Simulation summary

We ran optB88-vdW on W<sub>3</sub>MnB<sub>8</sub> in Fmmm, #69 (remark: not the ground state; doubtful: it includes the strain energy of another functional's geometry) and found that its enthalpy of mixing ΔH<sub>mix</sub> from the P6/mmm end members MnB<sub>2</sub> and WB<sub>2</sub> is -4.629 meV per atom.

We ran DFT (LDA) on HfCuZn4 in P6/mmm (remark: doubtful: it includes the strain energy of another functional's geometry) and found that its formation energy from the elements is -0.14 eV/atom.

We ran DFT-HSE06 on Cd<sub>2</sub>Ca<sub>3</sub>P<sub>4</sub> in C2/m, #12 and found that its B<sub>0</sub> is 56 GPa.

We ran WC on Rh<sub>7</sub>W in Fm-3m, #225 and found that its theoretical energy gap is 0.00 eV.

When Ge<sub>5</sub>C in P3m1, #156 is calculated with GFN1-xTB (tight binding), the atomic volume is 20.6 A^3/atom.

When LiLaSe₂ in R3̄m is calculated with DFT-HSE06, the theoretical energy gap is 2.47 eV.

When GaCu<sub>2</sub>Ti in F-43m, #216 is calculated with DFT-PBEsol, the B<sub>0</sub> is 145 GPa.

When Sn<sub>2</sub>AgMgSr in I-4m2, #119 (ε_[001] = -3%, uniaxial) is calculated with DFT-HSE06, the theoretical energy gap is 0.00 eV.

We ran DFT-PBEsol on Ga<sub>2</sub>AlAu<sub>3</sub>O<sub>6</sub> in C2/m, #12 and found that its isotropic shear modulus μ (Hill approximation) is 64.14 GPa, its Young's modulus (Voigt–Reuss–Hill average) is 172.0 GPa, its ν (Hill average) is 0.341, its v<sub>L</sub> (polycrystal) is 5.122 km/s and its polycrystalline transverse sound velocity is 2.516 km/s.

When AlKS<sub>2</sub> in C2, #5 is calculated with DFT-PBEsol, the theoretical energy gap is 3.32 eV.

When TiCdTeO<sub>6</sub> in P312, #149 (keeping the MgTiTeO<sub>6</sub> lattice) is calculated with DFT-r2SCAN, the static relative permittivity is 14.8.

We ran WC on PdCs<sub>2</sub>Se<sub>2</sub> in Immm, #71 and found that its harmonic mean of the directional hole effective masses is 1.025 m_0.

When Nb<sub>2</sub>Hf in Cmcm, #63 is calculated with DFT-PBEsol (remark: without LO-TO splitting), the top zone-centre optical mode is 202 cm^-1.

When VSc<sub>3</sub>O<sub>4</sub>Br<sub>4</sub> in Fmm2, #42 (under 6 GPa) is calculated with HSE06+D3(BJ) (remark: without LO-TO splitting), the top zone-centre optical mode is 721 cm^-1.

When hcp metallic silver ([11-20], [0001] shear strain component = +0.75%) is calculated with DFT-HSE06 (remark: without LO-TO splitting), the top zone-centre optical mode is 162 cm^-1.

We ran DFT-PBEsol on Zr<sub>3</sub>NbC<sub>4</sub> in Pmmm, #47 and found that its atomic volume is 12.2 A^3/atom.

When CdPb<sub>6</sub>STe<sub>6</sub> in R3m, #160 (under biaxial strain of +1.5% in the (0001) plane) is calculated with TASK, the theoretical lowest direct bandgap is 1.464 eV.

We ran DFT-r2SCAN on ordered In<sub>0.8</sub>Al<sub>0.2</sub>Sb<sub>0.6</sub>P<sub>0.4</sub> in Cm, #8 (under biaxial strain of -0.5% in the (001) plane) and found that its unit cell dimension a is 22.60 angstrom, its unit-cell edge length b is 4.379 angstrom, its unit cell dimension c is 6.236 angstrom, its density is 5.100 g/cm3, its average nearest-neighbor distance is 2.577 angstrom and its d<sub>min</sub>(Al–first shell) is 2.364 angstrom.

When In<sub>5</sub>NP<sub>4</sub> in R3m, #160 (ε_[0001] = -1.5%, uniaxial) is calculated with SevenNet-0 (machine-learned potential) (remark: without LO-TO splitting), the top zone-centre optical mode is 458 cm^-1.

We ran DFT-r2SCAN on Sr2AlVO6 in Fm-3m (remark: doubtful) and found that its electron effective mass m* is 1.33 m_0.

We ran MVS on α-HfBaP<sub>2</sub>O<sub>8</sub> and found that its theoretical energy gap is 5.87 eV.

When Ga<sub>7</sub>P<sub>3</sub>As<sub>3</sub>Sb in R3m, #160 is calculated with HISS+SOC, the theoretical energy gap is 0.61 eV.

We ran DFT-HSE06 on C49 zirconium disilicide (ε_[100] = +3%, uniaxial) and found that its electronic DOS in a window of about ±0.2 eV centered on the Fermi energy is 0.256 states/eV per atom, its strain energy E<sub>s</sub> is 9.312 meV per atom and its applied uniaxial stress (σ > 0 for tension) is 5.654 GPa.

When ZnBa2O3 (C2/c) is measured, the volume is 17.36 Å³/atom (diffraction). When ZnBa<sub>2</sub>O<sub>3</sub> in Cmc2<sub>1</sub>, #36 is calculated with PET-OMat-S (machine-learned potential), the atomic volume is 19.2 A^3/atom.

When AlAuTa<sub>2</sub> in I4/mmm, #139 is calculated with DFT-HSE06, the electronic DOS in a window of about ±0.2 eV centered on the Fermi energy is 0.379 states/eV per atom and the Fermi-surface average of v<sub>F</sub> is 6.093 10⁵ m/s.

When KNaPH in P3m1 is calculated with HISS (remark: without LO-TO splitting), the top zone-centre optical mode is 2276 cm^-1.

We ran DFT (LDA) on XeBr2 in I4/mmm and found that its atomic volume is 38.8 A^3/atom.

When TaRb<sub>3</sub>Se<sub>2</sub>Po<sub>2</sub> in Fmm2, #42 is calculated with rev-vdW-DF2, the formation energy from the elements is -0.83 eV/atom.

When Ga4Se3S5 in P1 (-2.4% biaxial strain in the (001) plane) is calculated with mBJ, the theoretical energy gap is 1.77 eV.

When R-niobia in C2/m, #12 (ε_[001] = -3%, uniaxial) is calculated with DFT-HSE06 (remark: doubtful), the lowest zone-center optical phonon frequency (negative if imaginary) is 109.2 cm^-1.

When Y<sub>2</sub>CS in R3m, #160 is calculated with DFT-r2SCAN, the theoretical energy gap is 0.67 eV.

We ran DFT (LDA) on PtNb in Amm2, #38 (ε_[001] = +1%, uniaxial) and found that its atomic volume is 15.9 A^3/atom.